We ran r²SCAN+rVV10 on FeNiO2F in No. 2 and found that its calculated density is 5.36 g/cc, its decomposition energy ΔEd (compound minus competing phases) is 82 meV/atom and its atomisation energy per atom is 5.02 eV per atom.
When Au2PbS2 in No. 92 is calculated with r²SCAN, the net spin moment is 0.0 Bohr magnetons per atom.
We ran r²SCAN on Ga2Be2O5 in No. 20 and found that its atomic volume is 9 Å³/atom.
We ran HSE on NbSeBr2 in No. 12 and found that its calculated band-gap energy is 1.4 eV.
When SbSeOF7 in No. 2 is calculated with r²SCAN+D4, the net spin moment is 0.0 Bohr magnetons per atom.
When Rb5I3BrCl in No. 107 is calculated with r²SCAN+rVV10, the formation energy is -1.9 eV per atom.
We ran HSE on BeSm2B2O7 in No. 19 and found that its atomic volume is 10 Å³/atom.
We ran r²SCAN+rVV10 on CrMnSBr2 in No. 8 and found that its calculated density is 4.44 g/cc and its atomisation energy per atom is 3.68 eV per atom.
We ran HSE on TaON in No. 109 and found that its atomic volume is 13 Å³/atom. In the lab, TaON (P21/c) shows a volume of 10.66 Å³/atom (diffraction).
When IrAu4O4 in No. 87 is calculated with r²SCAN, the largest site-resolved magnetic moment is 0.94 μB, the volume magnetization μ0M is 0.00 T, the absolute value of the spin polarization at EF is 0.0 % and the energy by which FM order is favored over the best competing order is -71.6 meV per magnetic atom.
We ran r²SCAN on SrB2C4 in No. 38 and found that its calculated density is 3.03 g/cc, its decomposition energy ΔEd (compound minus competing phases) is -32 meV/atom and its atomisation energy per atom is 6.68 eV per atom.
We ran r²SCAN on MoKF4 in No. 43 and found that its formation energy is -2.7 eV per atom.
We ran r²SCAN+rVV10 on NiN2H6Cl2 in No. 44 and found that its largest site-resolved magnetic moment is 1.50 μB, its volume magnetization μ0M is 0.00 T and its energy by which FM order is favored over the best competing order is -161.9 meV per magnetic atom.
We ran GGA-PBE on HgK2O2 in No. 139 and found that its calculated density is 4.59 g/cc, its decomposition energy ΔEd (compound minus competing phases) is -248 meV/atom and its atomisation energy per atom is 2.72 eV per atom.
When TaAgS3 in No. 63 is calculated with r²SCAN+rVV10, the modulus of rigidity (G) is 40 GPa and the elastic modulus (E) is 106 GPa.
We ran GGA-PBE on Al2ScYO6 in No. 15 and found that its net spin moment is 0.0 Bohr magnetons per atom.
We ran r²SCAN+U on VCs2Br4 in No. 74 and found that its atomic volume is 38 Å³/atom.
When Au3TeBr in No. 11 is calculated with r²SCAN+rVV10, the formation energy is 0.0 eV per atom.
When FeKO2 in No. 19 (transition: Néel) is calculated with r²SCAN+U fit to orders, mean field, the mean-field T_N from exchange constants fitted to magnetic orderings is 1313 K.
We ran r²SCAN+rVV10 on K4Cs2SbP in No. 123 and found that its calculated density is 3.33 g/cc, its decomposition energy ΔEd (compound minus competing phases) is 10 meV/atom and its atomisation energy per atom is 1.92 eV per atom.
We ran r²SCAN on WFeBaRaO6 in No. 119 and found that its calculated band-gap energy is 0.1 eV.
When SrCuGeSi2 in I4mm is calculated with r²SCAN, the atomic volume is 19 Å³/atom.
When GaNiTi in No. 194 is calculated with GGA-PBE, the formation energy is -0.5 eV per atom.
When CrSc2Rb3O6 in No. 12 (compare: mixture) is calculated with LDA, the LDA equilibrium volume is 13.24 Å³/atom, the LDA-calculated formation enthalpy ΔHf at 0 K is -2.636 eV per atom and the maximum local magnetic moment (LDA) is 2.34 μB.